{"formula": "tetragonal Li2BaTa2O7", "sg": "I4/mmm", "xc": "PBEsol", "static dielectric constant": 49.4}
{"formula": "WZ aluminium arsenide", "xc": "PBEsol", "static dielectric constant": 11.5, "experiment": "AlAs (F-43m): static permittivity = 10.06 (300 K, derived from the measured refractive index)"}
{"formula": "alpha-quartz SiO2", "sg": "P3221", "case": "at 3 GPa", "xc": "LDA", "static dielectric constant": 4.9, "experiment": "SiO2 (hexagonal, P3121) at ambient pressure: static permittivity = 4.5 (at 1 MHz)"}
{"formula": "hexagonal ordered Cd0.5Zn0.5S", "sg": "P63mc", "case": "(10-10)-plane biaxial strain: +1%", "xc": "PBEsol", "remark": "doubtful", "static dielectric constant": 9.7}
{"formula": "rutile zinc(II) fluoride", "sg": "P42/mnm", "case": "under uniaxial strain of +3% in the [001] direction, other dimensions fixed", "xc": "PBE", "static dielectric constant": 9.0}
{"formula": "trigonal ordered MgS0.5Te0.5", "sg": "P3m1", "case": "(0001)-plane biaxial strain: -1%", "xc": "PBEsol", "static dielectric constant": 7.9}
{"formula": "Al4SbAs3", "sg": "P-43m", "xc": "PBEsol", "remark": "doubtful", "static dielectric constant": 12.4}
{"formula": "rhombohedral ordered Ga0.5Al0.5P", "sg": "R3m", "case": "(0001)-plane biaxial strain: -3%", "xc": "PBE", "remark": "doubtful", "static dielectric constant": 13.0}